Computed values

formula & space group & method & theoretical VBM–CBM gap [eV] & experiment \\
\hline
ZnCoP2O7 & P2_1/c & HSE06 & 4.9 & - \\
Hf2ON2 & P1 & HSE06 & 3.1 & - \\
Cu3VO6 & Cmc2_1 & HSE06 & 2.2 & - \\
Na3Ca2UO6 & C2/m & r2SCAN+U & 2.9 & - \\
Sr2CaAu4Al3 & P-4m2 & r²SCAN & 0.0 & - \\
SrFeCr2O8 & C2/m & HSE06 & 1.4 & - \\
U(P2S6)2 & I41/a & HSE06 & 2.6 & - \\
Pd8Cu2S & Immm & r²SCAN & 0.0 & - \\
Na2LiGdI6 & C2 & HSE06 & 4.0 & - \\
C6H6BNO4 & P2_1/c & HSE06 & 3.5 & - \\
Rb2VO3 & Cmcm & HSE06 & 3.5 & - \\
BaSr3Ti4O12 & I4mm & GW (G₀W₀@r2SCAN) & 3.6 & Ba0.25Sr0.75TiO3 (alloy, Pm-3m): band gap 3.4 eV (film, UV-vis spectrophotometry) \\
AgMn7O12 & Im-3 & HSE06 & 0.0 & - \\
B2 KBr & - & HSE06 & 5.3 & KBr (rock salt, Fm-3m): band gap 7.4 eV (mostly low-temperature values) \\
RbHgIrCl6 & P312 & HSE06 & 3.4 & - \\
Ti2Ni3Zn & P4/mmm & r²SCAN & 0.0 & - \\
ZnCN2 & R-3m & HSE06 & 3.4 & ZnCN2 (I-42d): band gap 4.32 eV (indirect gap) \\
BaMnPoO6 & P312 & HSE06 & 3.0 & - \\
ZnGeAs2 & P-4m2 & HSE06 & 0.2 & ZnGeAs2 (chalcopyrite, I-42d): band gap 1.15 eV (300 K) \\
CaNbF6 & C2/m & HSE06 & 2.2 & - \\
CaCr2O7 & P2_1 & HSE06 & 3.7 & - \\
Sr3CrSn2O9 & C2/m & HSE06 & 2.4 & - \\
Rb3Sc3PaS8 & R-3m & r2SCAN+rVV10 & 0.1 & - \\
full-Heusler Fe2TiGe & Fm-3m & r²SCAN & 0.5 & - \\